C3Nb4V2 (space group C2/m, #12) by DFT-r2SCAN → lattice constant a 15.87 angstrom, b-axis length 3.058 angstrom, unit cell dimension c 4.863 angstrom, β (conventional cell) 90.83 °
AlNi2Ti (space group Fm-3m, #225), neutral Ni vacancy, 32-atom host supercell, chemical potentials taken from the elemental phases by DFT-PBEsol → formation energy E_f 1.37 eV
GeN4Si2 (space group Pm, #6), Al incorporated on the Ge sublattice (site 1 of 2), 1 out of 4 by DFT-PBEsol → calculated largest spacing between adjacent energy levels near the Fermi level 3.679 eV, calculated energy gap between occupied and unoccupied states 0.000 eV
α-AuTi3 (111), film thickness 11.6 Å by DFT-r2SCAN → DOS within ~0.2 eV of EF 1.410 states/eV per atom
CHfNTi (110) (space group P4/mmm, #123), film thickness 8.9 Å by DFT-PBEsol → avg. NN distance rNN 2.129 angstrom, height difference between the highest and lowest nuclei in the film 6.779 angstrom, minimum nearest-neighbour distance 1.998 angstrom
BN (boron nitride) (space group P-6m2, #187), two-dimensional (2D) nanosheet, 4-layer by non-SCC DFTB+LJ (tight binding) → direction-averaged hole mass mh (harmonic mean) 0.654 mₑ
MgSiO3 (magnesium metasilicate) (space group C2/m, #12) by rigid-ion Morse (force field) → volume per atom 10.2 Å^3/atom; vs experiment: MgSiO3 (Pbca): volume = 10.41 Å³/atom (diffraction)
CoPd (space group P-6m2, #187) by MEAM (force field) → volume per atom 13.2 Å^3/atom
C5Ta4V (010) (space group Immm, #71), film thickness 6.6 Å by DFT-PBEsol → avg. NN distance rNN 2.120 angstrom, height difference between the highest and lowest nuclei in the film 4.593 angstrom, minimum nearest-neighbour distance 1.968 angstrom
MgReN2 (space group P63/mmc), (11-20) surface, 5.8 Å film by DFT-PBEsol → specific surface energy 1.64 J/m^2
B2 NiAl (space group Pm-3m), (110) surface, 4.1 Å film by DFT-PBEsol (remark: doubtful: it includes the strain energy of another functional's geometry) → specific surface energy 1.91 J/m^2
GeO4Sn (space group I4_1md, #109) by DFT-r2SCAN → calculated direct band gap 1.341 eV
VSi (space group Amm2), (010) surface, 9.0 Å film by revPBE → DOS within ~0.2 eV of EF 0.637 states/eV per atom
MoAl5 (space group P6322), Ga substituting for Al (site 2 of 3), 1 in 30 by SCAN → DOS within ~0.4 eV of EF 0.198 states/eV per atom
Au3Ga2InSb2 (space group Pmm2, #25) by PET-OMAD-S (machine-learned potential) → maximum phonon frequency at Γ (simulation cell) 202.7 1/cm, formation energy referenced to the Pmm2 phases of Au3In3Sb2 and Au3Ga3Sb2 3.798 meV per atom
2H-tungsten telluride, neutral Cu interstitial, 24-atom supercell by DFT (LDA) → calculated largest spacing between adjacent energy levels near the Fermi level 0.311 eV, calculated energy gap between occupied and unoccupied states 0.000 eV; vs experiment: WTe2 (Pmn21): band gap = 0.07 eV (nanostructure, 1 layer, micro-focus laser ARPES at 30-40 K)